Calculations on CoNiAgAl (Pmm2) with optB88-vdW (remark: doubtful: it includes the strain energy of another functional's geometry) yield a formation energy of 0.01 eV/atom.
Calculations on Ta4GaSiN2 (P-6m2) with DFT-r2SCAN yield an atomic volume of 13.4 A^3/atom.
With DFT-r2SCAN, we obtain for rhombohedral CdCa₂SeO₆ (R3̄, No. 148) an ε(0) of 17.4.
With r²SCAN-L, we obtain for rhombohedral GaCuNiSr (R3m, No. 160) a formation energy of -0.32 eV/atom.
Calculations on hexagonal FeVSb (P6₃/mmc, No. 194) (uniaxially strained by -1.5% along [11̄00]) with SevenNet-0 (machine-learned potential) (remark: doubtful: the cells may differ in a second way, such as a distortion that only some of them made, so their differences needn't come from the stated change) yield an atomic volume of 15.0 A^3/atom.
Calculations on ScAgGa (P-6m2) with DFT-HSE06 yield a Debye temperature from elastic wave velocities of 352.0 K.
Calculations on GeSi5 (I-4m2) (-1% uniaxial strain along [110]) with DFT-PBEsol yield a strain energy per atom of 0.757 meV per atom and an applied uniaxial stress (σ > 0 for tension) of -1.155 GPa.
Calculations on hexagonal NaRb₅H₆ (P6̄2m, No. 189) with DFT-r2SCAN yield an atomic volume of 24.3 A^3/atom.
With DFT-PBEsol, we obtain for orthorhombic PdSbSe (Pmn2₁, No. 31) a lowest optical phonon frequency at Γ (imaginary shown as negative) of 71.29 cm⁻¹, an e-ph coupling constant of 0.446 and an electronic mean free path ℓ at 300 K of 6.208 nm.
With r²SCAN-L, we obtain for Nb4CuGa (I422) an atomic volume of 16.6 A^3/atom.
With PBEsol0, we obtain for Ag2GaScS4 (I-4) (on the lattice of Ag2GaAlS4) a theoretical Eg^dir of 3.754 eV.
Calculations on cubic CoMoVTi (F4̄3m, No. 216) with MACE-MPA-0 (machine-learned potential) yield a B0 of 194 GPa.
With SOGGA, we obtain for MgGa2Te4 (P-42m) a theoretical Eg^dir of 0.689 eV.
With TM, we obtain for monoclinic SiC₃O₈ (C2, No. 5) a formation energy of -1.34 eV/atom.
Calculations on rhombohedral ZnHg₃MgTe₅ (R3m, No. 160) (uniaxially strained by -2.4% along [112̄0]) with DFT-PBEsol (remark: without LO-TO splitting) yield a highest phonon wavenumber at q = 0 (without LO–TO splitting) of 261 cm⁻¹.
Calculations on orthorhombic AgAu₅ (Cmmm, No. 65) (uniaxially strained by -0.5% along [010]) with PET-OMAD-S (machine-learned potential) yield a lowest optical phonon frequency at Γ (imaginary shown as negative) of 69.67 cm⁻¹.
With DFT-PBEsol, we obtain for HfTaGaC (P-3m1) (+1% biaxial strain in the (11-20) plane, other dimensions held) a mean density of states in a window of roughly ±0.2 eV centred on EF of 0.280 states/eV per atom, a strain energy per atom of 3.831 meV per atom and a direction-averaged in-plane stress σip (positive for tension) of 4.059 GPa.
Calculations on tetragonal CuMo₂Ti₃ (P4/mmm, No. 123) with DFT-HSE06 yield an atomic volume of 15.4 A^3/atom.
With DFT-HSE06, we obtain for cubic TiZrBa₂Se₆ (Fm3̄m, No. 225) a theoretical band gap Eg of 0.28 eV.
Calculations on rhombohedral Zn₆Ru₂CdCa₃ (R3m, No. 160) with PET-OMAD-S (machine-learned potential) yield a G_VRH of 34.64 GPa, an isotropic Young's modulus in the Voigt–Reuss–Hill (VRH) scheme of 91.35 GPa, a highest Γ-point phonon frequency of the simulation cell of 248.4 cm⁻¹, a ΔE_mix vs. R3̄m Ca₂RuZn₃ and R3̄m Cd₂RuZn₃ of -35.92 meV per atom, a νH of 0.319 and a longitudinal wave velocity of the polycrystalline aggregate of 4.448 km/s.
Experiment gives unstrained In2O3 (R-3c) a volume of 12.61 Å³/atom (diffraction). Calculations on Rh2O3(II)-type indium sesquioxide (uniaxially strained by -0.75% along [010]) with DFT-PBEsol yield an atomic volume of 12.3 A^3/atom.
With DFT-PBEsol, we obtain for Zr2Hf3Ir (R-3m) an atomic volume of 20.6 A^3/atom.
Calculations on MgCd3Zn3Te7 (R3m) with PET-OMat-S (machine-learned potential) yield a C44 of 13.64 GPa, a νH of 0.318, a longitudinal wave velocity of the polycrystalline aggregate of 3.323 km/s, a polycrystalline transverse sound velocity of 1.718 km/s and a Debye temperature from elastic wave velocities of 178.3 K.
With PET-MAD-S 1.6 (machine-learned potential), we obtain for trigonal GaIn₂LuN₄ (P3m1, No. 156) a lowest optical phonon frequency at Γ (imaginary shown as negative) of 58.05 cm⁻¹, a lattice thermal conductivity (κxx + κyy + κzz)/3 at 300 K of 34.23 W/m-K, a phonon thermal conductivity perpendicular to the c-axis at 300 K of 39.93 W/m-K, a c-axis lattice thermal conductivity at 300 K of 22.83 W/m-K and a mean κ_lat of the monoisotopic crystal at T = 300 K of 34.61 W/m-K.
Calculations on rhombohedral NbLu₆O₁₂ (R3̄, No. 148) with MACE-MPA-0 (machine-learned potential) yield a B0 of 153 GPa.
With DFT-PBEsol, we obtain for monoclinic La₄N₂O₃ (C2/m, No. 12) an electron effective mass m* of 1.08 m₀.
With HISS, we obtain for NiAs-type niobium monosulfide ((101̄0)-plane biaxial strain: +3%, cell clamped out of plane) a lowest optical phonon frequency at Γ (imaginary shown as negative) of 135.2 cm⁻¹.
With DFT-HSE06, we obtain for hexagonal Cu₂SbTe (P6̄m2, No. 187) a formation energy of -0.01 eV/atom.
With HISS, we obtain for tetragonal Zn₄BeS₅ (I4̄m2, No. 119) (biaxial ε∥ = -1.2%, (001) plane) a theoretical Eg^dir of 4.339 eV, a strain energy per atom of 1.924 meV per atom and a direction-averaged in-plane stress σip (positive for tension) of -1.409 GPa.
Calculations on tetragonal CuRuMo (I4mm, No. 107) (keeping the TaRuCu lattice) with DFT-PBEsol yield a basal-plane ρλ of 9.980 10⁻¹⁶ Ω m² and a ρλ along the c-axis of 12.88 10⁻¹⁶ Ω m².
Experimentally, unstrained Mo2SrBaO8 (alloy, I41/a) has a highest zone-centre phonon of 892 cm⁻¹ (FT-Raman). Calculations on monoclinic Mo₂SrBaO₈ (Pm, No. 6) (biaxial ε∥ = -1.6%, (100) plane) with DFT-r2SCAN (remark: without LO-TO splitting) yield a highest phonon wavenumber at q = 0 (without LO–TO splitting) of 926 cm⁻¹.
With DFT-PBEsol, we obtain for monoclinic Rb₃ICl₂F₆ (C2/m, No. 12) an atomic volume of 26.8 A^3/atom.